Computed values

ordered K0.5Na0.5H (space group P4/mmm), [110], [001] shear strain component = +4.5% / LDA / E_strained − E_unstrained 1.568 meV atom⁻¹ / σ_shear 0.652 GPa
B19′ NiTi / SCAN / electronic DOS in a window of about ±0.2 eV centered on the Fermi energy 0.458 states/eV per atom / Fermi-surface average of vF 2.694 10⁵ m/s
fcc Ni, +0.75% biaxial strain parallel to (001) / PBEsol / electronic DOS in a window of about ±0.2 eV centered on the Fermi energy 1.715 states/eV per atom / Fermi-surface average of vF 2.808 10⁵ m/s / spin polarization near EF -79.51 % / largest atomic spin magnetic moment 0.718 Bohr magnetons; vs observed: unstrained Ni (Fm-3m): ordered moment 0.62 μB (for Ni, neutron scattering)
La3YO6 (space group Pm), -1.5% biaxial strain parallel to (001) / r2SCAN / E_strained − E_unstrained 2.719 meV atom⁻¹ / mean biaxial stress (tension positive) -1.751 GPa
SnO (space group Fm-3m) / PBE / mass density 6.672 g/cm3 / mean NN distance 2.559 Å / lattice parameter a 5.118 Å / ⟨dNN⟩ (Sn site, 6-fold coordination) 2.559 Å; vs observed: SnO (tetragonal, PbO (red) type, P4/nmm): density 6.25 g/cm³
CuScCr2Se6 (space group R3) / PBE / electronic DOS in a window of about ±0.2 eV centered on the Fermi energy 0.436 states/eV per atom / spin polarization near EF 46.18 % / largest atomic spin magnetic moment 2.597 Bohr magnetons
AlMo (space group P3m1) / r2SCAN / mass density 6.545 g/cm3 / mean NN distance 2.751 Å / lattice parameter a 2.821 Å / lattice constant c 13.57 Å / ⟨dNN⟩ (Mo site, 12-fold coordination) 2.805 Å
GeSn2N4 (space group P21/m) / r2SCAN / lattice parameter a 8.546 Å / cell length b 3.312 Å / lattice constant c 8.614 Å / mass density 5.708 g/cm3 / mean NN distance 1.922 Å / cell angle beta (conventional cell) 119.1 deg
ordered Sn0.25Si0.75O2 (space group C2) / optB88-vdW / E_form -2.60 eV/atom
Ti5C2N3 (space group R-3m), -1% biaxial strain parallel to (0001) / PBEsol / relative change in the (0001) interplanar spacing 0.588 %
ZnGeN2 (space group P21/c) / PBEsol / E_form -0.41 eV/atom
Bi2Ga2As3Br3, two-dimensional (2D) nanosheet, constrained to the Bi2In2As3Br3 lattice / HSE06@PBE (remark: doubtful) / valence band maximum below the vacuum level 6.00 eV
CuSnO2, two-dimensional (2D) nanosheet, both in-plane lattice constants changed by +1.5% / PBEsol / mean NN distance 2.019 Å / thickness t measured between outermost atomic centres 1.474 Å / min. Cu–1NN distance 1.944 Å / longest Cu–neighbour distance in the first coordination sphere 1.944 Å
L12 NbRu3 (space group Pm-3m), -2.4% biaxial strain in the (001) plane, other dimensions held / CHGNet 0.3.0 (machine-learned potential) (remark: without LO-TO splitting) / highest-frequency Γ mode without LO–TO splitting 143 cm^-1
ordered Sc0.5In0.5N (space group R-3m) / PBE / calculated energy gap 1.03 eV
GeS, two-dimensional (2D) nanosheet, in-plane uniaxial ε = +1.6%, ⊥ shortest lattice translation / PBE / electron affinity χ 3.27 eV